Computed values

- CdSrAsI (space group No. 166), at the lattice parameters of SrZnAsI: r2SCAN+D3(BJ) (remark: without LO-TO splitting) highest phonon wavenumber at q = 0 (without LO–TO splitting) 202 1/cm
- Mo2V5 (space group No. 139): HSE03 computed electronic band gap 0.00 eV
- ZnSnSb2 (space group I-42d): N12 E_form -0.03 eV per atom
- Li2O (space group Fm-3m), +2.25% shear strain between [001] and [110]: r2SCAN+D3(BJ) computed minimum direct band gap 6.405 eV
- distrontium cuprate (Sr2CuO3) (space group No. 71), -1% isotropic strain within the (010) plane: HSE06 lowest zone-center optical phonon frequency (negative if imaginary) 119.5 1/cm
- AlNb2Hf (space group No. 123): PET-OMAD-S (machine-learned potential) bulk modulus B 124 GPa
- CdMg5S2Se2Te2 (space group No. 1): PET-OMAD-S (machine-learned potential) bulk modulus B 45 GPa
- ZnCd3Se4 (space group No. 156), at the lattice parameters of Cd3ZnS4: evGW0@r2SCAN computed minimum direct band gap 2.065 eV
- nickel monosilicide (NiSi) (space group No. 129), at the lattice parameters of PdSi: HSEsol+SOC computed electronic band gap 0.00 eV; vs experiment: unstrained NiSi (Pnma): band gap 0 eV (a metal, no gap)
- SnAuIn (space group No. 139): PBEsol lowest zone-center optical phonon frequency (negative if imaginary) 16.26 1/cm
- Zn4SeS2Te (space group Cm): r2SCAN volume 22.5 Å^3/atom
- K2N3I (space group No. 127): PBEsol static dielectric constant κ 6.9